DFT results

| compound | symmetry | case | theory | remark | mean atomic volume [Å³ per atom] | observed |
|---|---|---|---|---|---|---|
| Ag1 Hf1 Zr2 | Cmmm | - | DFT (r2SCAN) | - | 21.4 | - |
| Al1 Ga4 N4 P1 | Cm | - | PET-OMat-S (machine-learned potential) | - | 13.0 | - |
| chalcopyrite silver thioaluminate | I-42d | at a pressure of 1.5 GPa | DFT (r2SCAN) | - | 20.8 | AgAlS2 (I-42d) at ambient pressure: volume = 20.80 Å³/atom (diffraction) |
| Ir10CoNi | I4/mmm | - | HISS | doubtful: the cell isn't fully relaxed | 13.7 | - |
| Ge1 Ru1 Sc1 | P-62m | - | SevenNet-0 (machine-learned potential) | - | 16.4 | - |
| Au1 Cu1 | P2₁3 | - | DFT (r2SCAN) | - | 14.9 | Au1 Cu1 (P4/mmm): volume = 14.39 Å³/atom (diffraction) |
| K1 Rb1 Sb2 Zn2 | P-3m1 | - | DFT-PBEsol | - | 31.7 | - |
| In4 Sn1 | C2/m | (001) biaxial strain, ε = -0.75% | DFT-PBEsol | - | 25.4 | - |